First-principles data

Compound, Space group, System, Functional, Result, expt.
In2GaAlN4, No. 156, -, PBE, unit-cell edge length a 3.367 Å; unit-cell edge length c 11.03 Å, -
NbWSe4, C2/m, -, PBE+D3(BJ), unit-cell edge length a 25.85 Å; b 3.353 Å; unit-cell edge length c 5.803 Å; mass per unit volume 8.031 g/cm³; average nearest-neighbor distance 2.547 Å; conventional-cell β 102.9 deg, -
ordered GaP0.25As0.75, No. 8, "Ga-site Si (site 2 of 4), doped with 25% silicon", PBE, unit-cell edge length a 13.18 Å; b 4.150 Å; unit-cell edge length c 6.859 Å; average distance from the dopant site to its 4 nearest neighbors 2.428 Å; volume change per atom 0.273 %, -
t-Te, -, "substitutional Sb dopant, doped with 1.85% antimony", PBEsol, unit-cell edge length a 4.330 Å; unit-cell edge length c 5.910 Å; average distance from the dopant site to its 2 nearest neighbors 2.921 Å; volume change per atom -0.192 %, -
B6C3SeS2, -, "S-site Te in a sheet, substitution level 1/6", PBEsol, unit-cell edge length a 5.017 Å; thickness between the outermost atoms 3.290 Å; average distance from the dopant site to its 3 nearest neighbors 2.250 Å; areal strain based on area per atom 1.424 %, -
Ag2Ga2S3Te, No. 1, -, PBE, unit-cell edge length a 5.845 Å; b 6.048 Å; unit-cell edge length c 6.829 Å; mass per unit volume 4.960 g/cm³; average nearest-neighbor distance 2.425 Å; average distance from Te to its 4 nearest neighbors 2.701 Å, -
WSSe, No. 187, "S-site Sb, substitution level 1/8", PBE+D3(BJ), unit-cell edge length a 3.240 Å; unit-cell edge length c 12.49 Å; average distance from the dopant site to its 3 nearest neighbors 2.732 Å; volume change per atom 1.809 %, -
Hf3NbN4, No. 12, -, PBE, unit-cell edge length a 10.54 Å; b 3.186 Å; unit-cell edge length c 5.583 Å; mass per unit volume 12.33 g/cm³; average nearest-neighbor distance 2.232 Å; conventional-cell β 100.5 deg, -
Ba2N, No. 166, -, r2SCAN, unit-cell edge length a 4.008 Å; unit-cell edge length c 22.93 Å; mass per unit volume 4.509 g/cm³; average nearest-neighbor distance 2.752 Å; minimum nearest-neighbour distance 2.752 Å, "a = 4.029, c = 22.425 Å (293 K, diffraction)"
Ta2CuS4, No. 156, "S-site P (site 3 of 4), substitution level 1/16", PBE+D3(BJ), unit-cell edge length a 3.331 Å; unit-cell edge length c 12.50 Å; average distance from the dopant site to its 3 nearest neighbors 2.454 Å; volume change per atom -0.065 %, -
ZnSiN2, No. 160, "Zn-site Ga, substitution level 1/7", PBE+D3(BJ), unit-cell edge length a 3.078 Å; unit-cell edge length c 15.46 Å; average distance from the dopant site to its 4 nearest neighbors 1.927 Å; volume change per atom 0.576 %, -
Rb3Au3Sb2, No. 166, -, PBEsol, unit-cell edge length a 6.394 Å; unit-cell edge length c 21.87 Å, "a = 6.443, c = 21.69 Å (cell listed by Materials Cloud)"
D03 Cu3Al, -, "Cu-site Co (next to 4 Al and 4 Cu), substitution level 1/24", LDA, unit-cell edge length a 5.685 Å; average distance from the dopant site to its 8 nearest neighbors 2.440 Å; volume change per atom -0.430 %, -
ordered Sn0.2Si0.8C, No. 160, -, PBE, unit-cell edge length a 3.193 Å; unit-cell edge length c 39.44 Å, -
TiPtSi, No. 216, -, PBE, unit-cell edge length a 5.899 Å; mass per unit volume 8.768 g/cm³; average nearest-neighbor distance 2.554 Å; minimum nearest-neighbour distance 2.554 Å, -
MoSi4C5, No. 156, "C-site As (site 3 of 5), substitution level 1/20", r2SCAN, unit-cell edge length a 3.108 Å; unit-cell edge length c 13.38 Å; average distance from the dopant site to its 4 nearest neighbors 2.394 Å; volume change per atom 3.245 %, -
Mg4CdZnO6, P2/m, -, r2SCAN, unit-cell edge length a 5.277 Å; b 3.037 Å; unit-cell edge length c 7.509 Å, -
θ-Al2Cu, No. 140, -, PBE, unit-cell edge length a 6.063 Å; unit-cell edge length c 4.893 Å; mass per unit volume 4.339 g/cm³; average nearest-neighbor distance 2.542 Å; minimum nearest-neighbour distance 2.447 Å, "a = 6.063, c = 4.872 Å (CuAl2 type (tI12)), density = 4.27 g/cm³ (θ)"
Sr2RuHfO6, No. 87, -, LDA, unit-cell edge length a 5.564 Å; unit-cell edge length c 7.981 Å, -
ordered Ge0.375Si0.625, No. 38, -, PBEsol, unit-cell edge length a 3.909 Å; b 7.816 Å; unit-cell edge length c 11.05 Å; mass per unit volume 3.525 g/cm³; average nearest-neighbor distance 2.380 Å; average distance from Ge to its 4 nearest neighbors 2.401 Å, -
Ag9Ga2Sn, No. 147, -, r2SCAN, unit-cell edge length a 5.869 Å; unit-cell edge length c 7.082 Å, -
Mg3Zn3S2Se4, P-4m2, "Fe substituting for Zn (next to 2 S and 2 Se), 8.33% Fe", PBEsol, unit-cell edge length a 4.017 Å; unit-cell edge length c 17.12 Å; average distance from the dopant site to its 4 nearest neighbors 2.373 Å; volume change per atom -0.131 %, -
ordered Ge0.5Si2.5N4, No. 166, "N-site C (next to 4 Si), doped with 6.25% carbon", PBE, unit-cell edge length a 5.577 Å; unit-cell edge length c 13.86 Å; average distance from the dopant site to its 4 nearest neighbors 1.944 Å; volume change per atom 1.063 %, -
Zr2TiS3Se3, No. 156, "Zr-site Bi (site 2 of 2), substitution level 1/8", PBE+D3(BJ), unit-cell edge length a 3.651 Å; unit-cell edge length c 17.32 Å; average distance from the dopant site to its 6 nearest neighbors 2.760 Å; volume change per atom 1.286 %, -
NbSn3S6Se2, P-3m1, -, PBE+D3(BJ), unit-cell edge length a 3.628 Å; unit-cell edge length c 23.36 Å, -
YScInN3, No. 156, "Sc-site Hf, substitution level 1/4", r2SCAN, unit-cell edge length a 3.326 Å; unit-cell edge length c 8.066 Å; average distance from the dopant site to its 6 nearest neighbors 2.255 Å; volume change per atom -0.249 %, -
ordered Ta0.5Nb0.5Al3, No. 12, -, PBE, unit-cell edge length a 9.422 Å; b 3.854 Å; unit-cell edge length c 7.709 Å, -
gamma-LiAlO2, -, "Li-site Mg, doped with 12.5% magnesium", PBEsol, unit-cell edge length a 5.226 Å; unit-cell edge length c 6.312 Å; average distance from the dopant site to its 4 nearest neighbors 2.010 Å; volume change per atom 3.039 %, -
MnZnS2, P4/mmm, "Fe substituting for Mn, 1 in 8", LDA, unit-cell edge length a 3.454 Å; unit-cell edge length c 4.960 Å; average distance from the dopant site to its 6 nearest neighbors 2.410 Å; volume change per atom -0.520 %, -
cristobalite-type BAsO4, No. 82, -, PBE, unit-cell edge length a 4.588 Å; unit-cell edge length c 6.873 Å, "a = 4.459, c = 6.796 Å (tetragonal)"
TaNbO5, No. 10, -, PBEsol, unit-cell edge length a 5.661 Å; b 3.550 Å; unit-cell edge length c 12.00 Å; mass per unit volume 4.872 g/cm³; average nearest-neighbor distance 1.849 Å; conventional-cell β 90.05 deg, -
GeSi2, Cm, "C substituting for Ge (site 4 of 4), 1 in 12", PBE, unit-cell edge length a 14.43 Å; b 3.872 Å; unit-cell edge length c 9.259 Å; average distance from the dopant site to its 4 nearest neighbors 2.023 Å; volume change per atom -3.740 %, -